Computed values

With PBEsol, we obtain for trigonal CdZnO2 (P3m1) (+2% biaxial strain in the (0001) plane) a total energy per atom referenced to zero strain of 4.489 meV/atom and an average of the two in-plane principal stresses (tension taken as positive) of 2.643 GPa. Calculations on rhombohedral Al2NP (R3m) (-0.75% biaxial strain in the (0001) plane) with CHGNet 0.3.0 (machine-learned potential) (remark: doubtful: it relaxed to a cell whose proportions differ from the given one's by over 8%) yield a wavenumber of the lowest-lying optical phonon at the Brillouin zone centre (negative if imaginary) of 121.5 cm⁻¹. Calculations on a freestanding sheet of WMoO6 (-0.75% biaxial strain in its plane) with RPBE (remark: doubtful) yield a work function of 7.6 eV. Calculations on BCT-ZnO (+2% biaxial strain in the (001) plane) with PBEsol yield a hole conductivity effective mass (directional harmonic mean) of 0.348 m_e, a total energy per atom referenced to zero strain of 3.948 meV/atom and an average of the two in-plane principal stresses (tension taken as positive) of 2.793 GPa. Measurements on unstrained ZnO (wurtzite, P63mc) find a hole mass of 0.59 m_e (single value). Calculations on orthorhombic TaNbN2 (Imm2) with PBEsol yield an average volume per atom of 11 A^3/atom. With PET-MAD-S 1.6 (machine-learned potential), we obtain for monoclinic Au4InSn (C2) (+0.8% biaxial strain in the (001) plane) (remark: doubtful) a total energy per atom referenced to zero strain of 1.402 meV/atom and an average of the two in-plane principal stresses (tension taken as positive) of 1.249 GPa. With PBE+rVV10L, we obtain for a sheet of Bi3SbSe2Te4 (+0.75% biaxial strain in its plane) (remark: doubtful) an electron affinity χ of 4.9 eV. With PBE, we obtain for HfVSiGe (Pmm2) (+2.4% biaxial strain in the (001) plane) a DOS near E_F (about ±0.2 eV) of 0.528 states/eV per atom, a total energy per atom referenced to zero strain of 11.31 meV/atom and an average of the two in-plane principal stresses (tension taken as positive) of 4.937 GPa. With PET-MAD-S 1.6 (machine-learned potential), we obtain for rock-salt RbCl an average volume per atom of 36 A^3/atom. As measured, RbCl (Fm-3m) has a volume of 35.60 Å³/atom (diffraction). Calculations on orthorhombic CsCu2Br3 (Cmcm) with HSEsol yield a computed direct band gap of 2.955 eV. Measurements on it find an optical gap of 3.89 eV (powder, photoluminescence excitation peak at room temperature). Calculations on trigonal WMoS2Se2 (P3m1) (-3.6% biaxial strain in the (0001) plane, other dimensions held) with HSE06@PBE yield a computed direct band gap of 1.361 eV. When WMoS2Se2 (alloy, P63/mmc) is measured, the optical gap is 1.74 eV (nanostructure, UV-Vis absorbance). Calculations on rhombohedral Cr3TiN (R-3m) with MACE-MPA-0 (machine-learned potential) (remark: doubtful) yield a Voigt–Reuss–Hill shear modulus of 55.19 GPa, a Young's modulus (Voigt–Reuss–Hill average) of 152.3 GPa, a highest Γ-point phonon frequency of the simulation cell of 605.0 cm⁻¹, a Voigt-Reuss-Hill Poisson ratio ν_VRH of 0.380, a speed of sound (longitudinal, polycrystalline) of 6.706 km/s and a polycrystalline shear wave velocity of 2.954 km/s. Calculations on orthorhombic In2Al2N3P (Pmm2) (+3% uniaxial strain along [100]) with PET-OMAD-S (machine-learned potential) yield a total energy per atom referenced to zero strain of 5.987 meV/atom and a uniaxial stress σ (positive in tension) of 4.250 GPa. With PBEsol+D3(BJ), we obtain for tetragonal Ga2AlAs3 (I-4m2) (+1% biaxial strain in the (001) plane) a total energy per atom referenced to zero strain of 1.553 meV/atom and an average of the two in-plane principal stresses (tension taken as positive) of 1.094 GPa. With SCAN, we obtain for orthorhombic Cu2CoSnS4 (Fmm2) (+2% biaxial strain in the (001) plane) a maximum site-projected spin moment of 2.210 μ_B. With PBEsol, we obtain for ZrNiCu (P-62m) (+1.5% uniaxial strain along [1-100]) an average volume per atom of 14 A^3/atom. Calculations on trigonal Zn8S5Se3 (P3m1) with Stillinger-Weber (force field) yield an elastic modulus C44 of 30.74 GPa. With PBEsol, we obtain for rhombohedral YSc2Al2N5 (R3m) (-3% biaxial strain in the (0001) plane) a total energy per atom referenced to zero strain of 31.78 meV/atom and an average of the two in-plane principal stresses (tension taken as positive) of -16.52 GPa. Calculations on a freestanding sheet of HfSeTe (+1.5% biaxial strain in its plane) with r2SCAN yield an IP of 5.2 eV. With GFN1-xTB (tight binding), we obtain for trigonal W3SnSSe7 (P3m1) (-2.4% biaxial strain in the (0001) plane) (remark: doubtful: it relaxed to a cell whose proportions differ from the given one's by over 8%) an average volume per atom of 19 A^3/atom. With PBEsol, we obtain for reidite (ZrSiO4) (+2% biaxial strain in the (100) plane, other dimensions held) a static k value of 17. As measured, unstrained ZrSiO4 (tetragonal, I41/amd) has a static permittivity of 12. Calculations on tetragonal LaYSb2 (P4/mmm) with LDA yield a K_0 of 65 GPa. Calculations on hexagonal Ba6AgIn (P-6m2) with PBEsol yield an average volume per atom of 41 A^3/atom. With SevenNet-0 (machine-learned potential), we obtain for tetragonal TiTaCo6 (P4/mmm) (+1.5% uniaxial strain along [100]) a total energy per atom referenced to zero strain of 0.777 meV/atom and a uniaxial stress σ (positive in tension) of 1.422 GPa. Calculations on orthorhombic Ti2SiGe (Pmmm) (-0.75% biaxial strain in the (001) plane) with PBEsol yield an average volume per atom of 15 A^3/atom. With PBEsol, we obtain for orthorhombic Ga3PAs2 (Imm2) a speed of sound (longitudinal, polycrystalline) of 5.243 km/s, a polycrystalline shear wave velocity of 3.062 km/s and a θ_D from elastic constants of 362.1 K. With WC, we obtain for trigonal Sr3O2S (P-3m1) an average volume per atom of 20 A^3/atom. With LDA, we obtain for monoclinic SnGe7Se8 (Cm) (+2.4% biaxial strain in the (001) plane) an average volume per atom of 23 A^3/atom. Calculations on rhombohedral TaCr4C5 (R-3m) (spins ferromagnetic) with PBE yield a DOS near E_F (about ±0.2 eV) of 0.636 states/eV per atom, a spin polarisation in the vicinity of the Fermi level of 37.81 % and a maximum site-projected spin moment of 1.420 μ_B. Calculations on trigonal In2AlPSb2 (P3m1) with PBEsol+D3(BJ) yield an average volume per atom of 28 A^3/atom. Calculations on alpha-PbO2-type GeO2 with PBEsol yield a unit-cell parameter a of 4.326 Å, a b lattice parameter of 5.345 Å, a c of 4.791 Å, a calculated density of 6.274 g/cm^3 and a mean nearest-neighbour distance of 1.876 Å. When GeO2 (tetragonal, P42/mnm) is measured, the density is 6.24 g/cm³. With PBE, we obtain for orthorhombic FePtAuNi (Pmmm) (on the lattice of FePtPdNi) a computed bandgap energy of 0.0 eV.